Computed values

Formula  Symmetry  System  Method  Remark  Computed band gap [eV]  experiment
Hf$_{5}$N$_{5}$O$_{2}$  C2/m, #12  -0.8% biaxial strain in the (001) plane  GGA-PBE  -  0.0  -
Ge2ZrSnO6  Amm2  -  GGA-PBE  -  1.5  -
Li-Mg-Pb compound Li$_{2}$MgPb  P6$_{3}$/mmc, #194  -  LDA (VWN)  -  0.0  -
yttrium lutetium oxide (YLuO$_{3}$)  R3c, #161  +0.75% uniaxial strain along [11-20]  PBE0  -  6.7  -
2H-SiC  P63mc  -1% uniaxial strain along [1-100]  PBEsol+D3  -  2.1  unstrained SiC (2H, P63mc): band gap 3.2 eV
bismuth bromide (BiBr)  C2/m, #12  -  GW (G0W0@PBE)  doubtful: the step to a band edge, which was taken from another method's bands, may not hold here  1.3  -
ordered InGa$_{0.5}$Al$_{0.5}$O$_{3}$  Cm, #8  -2% biaxial strain in the (001) plane  LAK  -  2.4  -
Ba3ZrTi2O9  P4/mmm  -  HSE06  -  3.3  -
SnSi$_{2}$O$_{6}$  C222, #21  +1% uniaxial strain along [010]  HSE06@PBE  -  5.1  -
calcium scandium niobium oxide (Ca$_{2}$ScNbO$_{6}$)  P4/mmm, #123  -  PBE0  -  3.3  -
Bi$_{2}$Te$_{2}$Se  R3m, #160  +1.6% uniaxial strain along [1-100]  rev-vdW-DF2  -  0.3  Bi2Te2Se (R-3m): band gap 0.3 eV (n-type)
palladium nickel germanide (Pd$_{5}$NiGe$_{3}$)  Amm2, #38  -2.4% biaxial strain in the (001) plane  GGA-PBEsol  -  0.0  -
lead tin hafnium oxide (PbSnHf$_{2}$O$_{6}$)  P4/mmm, #123  at 9 GPa  HSE06@PBE  -  3.0  -
magnesium zinc oxide (MgZn$_{2}$O$_{3}$)  P3m1, #156  at 12 GPa  HSE06@PBE  -  3.3  MgZn2O3 (alloy, P63mc): band gap 3.99 eV (film, optical transmission)
ordered Hf$_{0.25}$Zr$_{0.75}$O$_{2}$  I$\bar{4}$2m, #121  -3.6% biaxial strain in the (001) plane, other dimensions held  PW91  -  4.3  -
TaNb3N4  Pmm2  -3% biaxial strain in the (001) plane  r²SCAN  -  0.0  -